[GW (G0W0 from LDA)] CuAu-ordered Ga2PAs in P-4m2, -3% biaxial strain in the (001) plane: calculated minimum direct band gap = 1.774 eV [measured: GaP0.5As0.5 (alloy, F-43m): smallest direct gap = 2.04 eV (polycrystal, 1e+17 carriers per cm³, 300 K, electroreflectance)]
[PBE] SnHfSr2O6 in P4/mmm: calculated minimum direct band gap = 4.060 eV
[RPBE] rhombohedral barium titanate, -1% biaxial strain in the (0001) plane: calculated minimum direct band gap = 2.555 eV [measured: unstrained BaTiO3 (P4mm): smallest direct gap = 3.05 eV (298 K, optical absorption)]
[HSE06@PBE] ferroelectric LiNbO3 in R3c, -0.5% uniaxial strain along [11-20]: calculated minimum direct band gap = 5.490 eV [measured: unstrained LiNbO3 (R3c): smallest direct gap = 3.9 eV (single crystal, 298 K, direct transition)]
[LAK] AgLiCO3 in Cc: calculated minimum direct band gap = 3.122 eV
[vdW-DF-C09] ilmenite sodium niobate, +2% uniaxial strain along [11-20], other dimensions held: calculated minimum direct band gap = 3.882 eV [measured: unstrained NaNbO3 (Pbcm): smallest direct gap = 4.45 eV (295 K, spectroscopic ellipsometry)]
[vdW-DF-cx] barium hafnium sulfide in P6_3/mmc (remark: doubtful: the gap is so narrow that the bands may be crossed or inverted): calculated minimum direct band gap = 0.051 eV
[HSE06@PBE] Zn2HgCd3Se6 in P3m1, +1.5% biaxial strain in the (0001) plane, other dimensions held: calculated minimum direct band gap = 0.878 eV
[PBEsol] Hf2Sn3O10 in Cmmm, on the lattice of Ti2Sn3O10: calculated minimum direct band gap = 2.675 eV
[GLLB-SC] AlIn2As3 in I-4m2, -1% uniaxial strain along [110]: calculated minimum direct band gap = 0.874 eV
[PBEsol] normal spinel magnesium orthotitanate in Fd-3m, at 2.5 GPa: calculated minimum direct band gap = 4.589 eV
[TASK] ordered Cd0.5Hg0.5Te in Pmn2_1: calculated minimum direct band gap = 0.861 eV
[PBEsol] B5NP4 in Cm, -2% uniaxial strain along [010]: calculated minimum direct band gap = 0.994 eV
[HSE06@PBE] Mg3PAs in Cmme, -1% biaxial strain in the (100) plane: calculated minimum direct band gap = 1.405 eV
[HSE06+SOC] RuTaSb in F-43m: calculated minimum direct band gap = 2.427 eV
[HSE06@PBE] W3S4Se2, sheet, +1.2% biaxial strain in its plane: calculated minimum direct band gap = 2.123 eV